Calculations on rock-salt YTe (Fm3̄m) with LDA (remark: without LO-TO splitting) yield a highest phonon wavenumber at q = 0 (without LO–TO splitting) of 182 cm^-1. Calculations on GaAlAsSb (Pmm2) with GGA-PBE (remark: without LO-TO splitting) yield a highest phonon wavenumber at q = 0 (without LO–TO splitting) of 332 cm^-1. Calculations on vacancy-ordered double perovskite Cs₂TeCl₆ (Fm3̄m) (at 3 GPa) with r²SCAN (remark: without LO-TO splitting) yield a highest phonon wavenumber at q = 0 (without LO–TO splitting) of 301 cm^-1. When Cs2TeCl6 (Fm-3m) at ambient pressure is measured, the highest zone-centre phonon is 286 cm⁻¹ (powder, Raman). Calculations on Sr₃ZrIrO₇ (I4mm) with SevenNet-0 (machine-learned potential) (remark: without LO-TO splitting) yield a highest phonon wavenumber at q = 0 (without LO–TO splitting) of 682 cm^-1. Calculations on tetragonal SrC₂ (+3% uniaxial strain along [110]) with GGA-PBEsol (remark: without LO-TO splitting) yield a highest phonon wavenumber at q = 0 (without LO–TO splitting) of 1840 cm^-1. When unstrained SrC2 (I4/mmm) is measured, the highest zone-centre phonon is 1852 cm⁻¹ (Raman). Calculations on Na₃Cl₂Br (I4/mmm) (+2% biaxial strain in the (110) plane) with GGA-PBEsol (remark: without LO-TO splitting) yield a highest phonon wavenumber at q = 0 (without LO–TO splitting) of 200 cm^-1. Calculations on antiperovskite Sc₃AlC with GGA-PBEsol (remark: without LO-TO splitting) yield a highest phonon wavenumber at q = 0 (without LO–TO splitting) of 461 cm^-1. Calculations on AlSiGeNbO₈ (I4̄m2) with LDA (remark: without LO-TO splitting) yield a highest phonon wavenumber at q = 0 (without LO–TO splitting) of 1020 cm^-1. Calculations on a 2D sheet of IrO₂ (+0.5% biaxial strain in its plane) with MACE-MPA-0 (machine-learned potential) (remark: without LO-TO splitting) yield a highest phonon wavenumber at q = 0 (without LO–TO splitting) of 484 cm^-1. Calculations on a 2D sheet of P (+0.8% uniaxial strain along a shortest lattice vector) with PET-OMat-S (machine-learned potential) (remark: without LO-TO splitting) yield a highest phonon wavenumber at q = 0 (without LO–TO splitting) of 456 cm^-1. Calculations on Sn₃SiO₈ (Immm) with MACE-MPA-0 (machine-learned potential) (remark: without LO-TO splitting) yield a highest phonon wavenumber at q = 0 (without LO–TO splitting) of 772 cm^-1. With SevenNet-0+D3(BJ) (machine-learned potential), we obtain for Ba2AlTaO6 (P4/mmm) (remark: without LO-TO splitting) a highest phonon wavenumber at q = 0 (without LO–TO splitting) of 690 cm^-1. Calculations on dolomite-type BaB₂TiO₆ with GGA-PBEsol (remark: without LO-TO splitting) yield a highest phonon wavenumber at q = 0 (without LO–TO splitting) of 1217 cm^-1. Calculations on VTaSi2 (R-3m) with MACE-MPA-0 (machine-learned potential) (remark: without LO-TO splitting) yield a highest phonon wavenumber at q = 0 (without LO–TO splitting) of 342 cm^-1. Calculations on NiAg₃ (P4/mmm) (-1.5% uniaxial strain along [110]) with EAM (force field) (remark: without LO-TO splitting) yield a highest phonon wavenumber at q = 0 (without LO–TO splitting) of 207 cm^-1. With PET-OMat-S (machine-learned potential), we obtain for ScAlN₂ (P4/mmm) (-2% uniaxial strain along [100]) (remark: without LO-TO splitting) a highest phonon wavenumber at q = 0 (without LO–TO splitting) of 626 cm^-1. Calculations on YSc₂N₃ (Cmcm) with MACE-MPA-0 (machine-learned potential) (remark: without LO-TO splitting) yield a highest phonon wavenumber at q = 0 (without LO–TO splitting) of 578 cm^-1. With SevenNet-l3i5+D3(BJ) (machine-learned potential), we obtain for LuYTa2O8 (C2) (remark: without LO-TO splitting) a highest phonon wavenumber at q = 0 (without LO–TO splitting) of 804 cm^-1. With MACE-MPA-0 (machine-learned potential), we obtain for FePI (Pmn21) (+1% uniaxial strain along [010]) (remark: doubtful: it relaxed to a cell whose proportions differ from the given one's by over 8%; without LO-TO splitting) a highest phonon wavenumber at q = 0 (without LO–TO splitting) of 254 cm^-1. Calculations on ScCuTe₂ (P3m1) (-2% uniaxial strain along [11-20]) with GGA-PBE (remark: without LO-TO splitting) yield a highest phonon wavenumber at q = 0 (without LO–TO splitting) of 222 cm^-1. Calculations on CdHgSe₂ (P4̄m2) with GGA-PBE (remark: without LO-TO splitting) yield a highest phonon wavenumber at q = 0 (without LO–TO splitting) of 167 cm^-1. With WC, we obtain for Si3C5 (P-43m) (-0.75% biaxial strain in the (001) plane) (remark: without LO-TO splitting) a highest phonon wavenumber at q = 0 (without LO–TO splitting) of 905 cm^-1. With GGA-PBE, we obtain for rutile SnO2 (P42/mnm) (-0.75% uniaxial strain along [100]) (remark: without LO-TO splitting) a highest phonon wavenumber at q = 0 (without LO–TO splitting) of 687 cm^-1. Experiment gives unstrained SnO2 (rutile (cassiterite), P42/mnm) a highest zone-centre phonon of 773 cm⁻¹ (Raman). Calculations on Cr₂Tl (I4/mmm) (+3% biaxial strain in the (001) plane, other dimensions held) with GGA-PBEsol (remark: without LO-TO splitting) yield a highest phonon wavenumber at q = 0 (without LO–TO splitting) of 295 cm^-1. Calculations on CaLa2Ti (P-3m1) with PET-OMAD-S (machine-learned potential) (remark: without LO-TO splitting) yield a highest phonon wavenumber at q = 0 (without LO–TO splitting) of 183 cm^-1. With GGA-PBEsol, we obtain for NiO (P4₂/mmc) (remark: without LO-TO splitting) a highest phonon wavenumber at q = 0 (without LO–TO splitting) of 672 cm^-1. In the lab, NiO (R-3m) shows a highest zone-centre phonon of 398.6 cm⁻¹ (295 K, infrared reflectivity). With GGA-PBEsol, we obtain for Ca₂TiNbO₆ (P4/mmm) (remark: without LO-TO splitting) a highest phonon wavenumber at q = 0 (without LO–TO splitting) of 731 cm^-1. With SCAN, we obtain for Se (P3₁21) (remark: doubtful: it relaxed to a cell whose proportions differ from the given one's by over 8%; without LO-TO splitting) a highest phonon wavenumber at q = 0 (without LO–TO splitting) of 238 cm^-1. Experimentally, it has a highest zone-centre phonon of 29.5 meV (trigonal, A1 mode, Raman). With PBE+D3(BJ), we obtain for I-AuBr (I41/amd) (remark: without LO-TO splitting) a highest phonon wavenumber at q = 0 (without LO–TO splitting) of 236 cm^-1. Calculations on rock-salt InN (Fm3̄m) (+1.5% biaxial strain in the (001) plane) with GFN1-xTB (tight binding) (remark: without LO-TO splitting) yield a highest phonon wavenumber at q = 0 (without LO–TO splitting) of 274 cm^-1. In experiments on InN (F-43m), the highest zone-centre phonon is 457 cm⁻¹ (film, Raman scattering). Calculations on CdZnS₂ (P3m1) with LDA (remark: without LO-TO splitting) yield a highest phonon wavenumber at q = 0 (without LO–TO splitting) of 341 cm^-1. With Stillinger-Weber (force field), we obtain for Hg₃S₂Se (P3m1) (at 6 GPa) (remark: without LO-TO splitting) a highest phonon wavenumber at q = 0 (without LO–TO splitting) of 371 cm^-1.